DFT results

Crystal, Symmetry, Case, Theory, Result, lab value
Bi2GeO5, "Cmc21, no. 36", +0.75% biaxial strain in the (100) plane, DFT (r2SCAN), unit cell dimension a 15.64 angstrom; unit cell dimension b 5.561 angstrom; c 5.442 angstrom; density 8.009 g cm⁻³; nearest-neighbor distance averaged over all atoms 1.954 angstrom; shortest Ge nearest-neighbour distance 1.731 angstrom, "Bi2GeO5 (Cmc21): a = 15.667, b = 5.493, c = 5.376 Å (diffraction, on the paper's own axes)"
AgAl2CuO4, "P-6m2, no. 187", -2.4% biaxial strain in the (0001) plane, DFT (r2SCAN), unit cell dimension a 2.795 angstrom; c 11.85 angstrom; density 5.990 g cm⁻³; nearest-neighbor distance averaged over all atoms 1.905 angstrom; shortest Al nearest-neighbour distance 1.885 angstrom; longest center-to-vertex distance in the Al coordination polyhedron 1.887 angstrom, -
NiV4, "C2/m, no. 12", -3% biaxial strain in the (001) plane, DFT (r2SCAN), unit cell dimension a 11.63 angstrom; unit cell dimension b 4.153 angstrom; c 2.581 angstrom; density 7.034 g cm⁻³; nearest-neighbor distance averaged over all atoms 2.416 angstrom; shortest Ni nearest-neighbour distance 2.488 angstrom, -
HfSnS4, P-3m1, +1% biaxial strain in the (0001) plane, r2SCAN+D3(BJ), unit cell dimension a 3.675 angstrom; c 11.74 angstrom; density 5.144 g cm⁻³; nearest-neighbor distance averaged over all atoms 2.560 angstrom; shortest Sn nearest-neighbour distance 2.573 angstrom; longest center-to-vertex distance in the Sn coordination polyhedron 2.573 angstrom, -
InIrRhTi, "I-4m2, no. 119", +0.5% biaxial strain in the (001) plane, DFT (r2SCAN), unit cell dimension a 4.241 angstrom; c 6.965 angstrom; density 12.14 g cm⁻³; nearest-neighbor distance averaged over all atoms 2.744 angstrom; shortest Ti nearest-neighbour distance 2.744 angstrom; longest center-to-vertex distance in the Ti coordination polyhedron 2.999 angstrom, -
CuF6Ge, "P-1, no. 2", -, DFT-PBEsol, unit cell dimension a 4.873 angstrom; unit cell dimension b 5.046 angstrom; c 5.172 angstrom; density 4.317 g cm⁻³; nearest-neighbor distance averaged over all atoms 1.825 angstrom, -
AgAuIn2Ni, "P3m1, no. 156", -, DFT (r2SCAN), unit cell dimension a 4.453 angstrom; c 5.532 angstrom; density 10.37 g cm⁻³; nearest-neighbor distance averaged over all atoms 2.684 angstrom, -
ordered Hf0.5Ti1.5Al, "P-3m1, no. 164", -, DFT-PBEsol, unit cell dimension a 4.574 angstrom; c 5.593 angstrom; density 6.162 g cm⁻³; nearest-neighbor distance averaged over all atoms 2.693 angstrom, -
ordered GaSe0.5S0.5, "R3m, no. 160", -1% uniaxial strain along [1-100], r2SCAN+D3(BJ), unit cell dimension a 3.643 angstrom; c 47.47 angstrom; density 4.544 g cm⁻³; nearest-neighbor distance averaged over all atoms 2.383 angstrom; shortest Ga nearest-neighbour distance 2.343 angstrom; longest center-to-vertex distance in the Ga coordination polyhedron 2.437 angstrom, -
HfIrCu, Cmcm, -2.25% biaxial strain in the (010) plane, DFT (r2SCAN), unit cell dimension a 4.097 angstrom; unit cell dimension b 9.345 angstrom; c 4.943 angstrom; density 15.24 g cm⁻³; nearest-neighbor distance averaged over all atoms 2.575 angstrom; shortest Hf nearest-neighbour distance 2.685 angstrom, -
Mg3V2O8, Cmce, -, DFT (r2SCAN), unit cell dimension a 6.031 angstrom; unit cell dimension b 11.44 angstrom; c 8.290 angstrom; density 3.517 g cm⁻³; nearest-neighbor distance averaged over all atoms 1.788 angstrom; shortest V nearest-neighbour distance 1.694 angstrom, "a = 6.065, b = 11.442, c = 8.316 Å (orthorhombic, powder XRD, on the paper's own axes), density = 3.473 g/cm³ (orthorhombic, calculated from unit cell, X-ray)"
HfS2Se4Zr2, "P3m1, no. 156", at 1.5 GPa, r2SCAN+D3(BJ), unit cell dimension a 3.708 angstrom; c 17.74 angstrom; density 5.826 g cm⁻³; nearest-neighbor distance averaged over all atoms 2.615 angstrom; shortest Zr nearest-neighbour distance 2.552 angstrom; longest center-to-vertex distance in the Zr coordination polyhedron 2.682 angstrom, -
monoclinic Cu2S3Si, "Cc, no. 9", +1.2% uniaxial strain along [001], DFT (r2SCAN), unit cell dimension a 6.313 angstrom; unit cell dimension b 11.05 angstrom; c 6.364 angstrom; density 3.973 g cm⁻³; nearest-neighbor distance averaged over all atoms 2.179 angstrom; shortest S nearest-neighbour distance 2.099 angstrom, "Cu2S3Si (low-temperature form, Cc): a = 5.29, c = 10.156 Å (298 K, on the paper's own axes); unstrained Cu2S3Si (low-temperature, Cc): density = 3.63 g/cm³"
AgO2Sr, "P4/mmm, no. 123", -, DFT (r2SCAN), unit cell dimension a 4.199 angstrom; c 3.360 angstrom; density 6.377 g cm⁻³; nearest-neighbor distance averaged over all atoms 2.247 angstrom, -
tetragonal CaO4W, -, -, hybrid DFT (HSE06), unit cell dimension a 5.263 angstrom; c 11.40 angstrom; density 6.055 g cm⁻³; nearest-neighbor distance averaged over all atoms 1.893 angstrom; shortest O nearest-neighbour distance 1.780 angstrom; longest center-to-vertex distance in the O coordination polyhedron 1.780 angstrom, "a = 5.244, c = 11.375 Å (scheelite, 303 K, X-ray powder diffraction), density = 6.1 g/cm³ (scheelite, synthetic)"
IrTaZr2, "Cmmm, no. 65", -, DFT (r2SCAN), unit cell dimension a 4.677 angstrom; unit cell dimension b 4.682 angstrom; c 6.944 angstrom; density 12.13 g cm⁻³; nearest-neighbor distance averaged over all atoms 2.883 angstrom; mean Ir–neighbor distance (8 nearest neighbors) 2.852 angstrom, -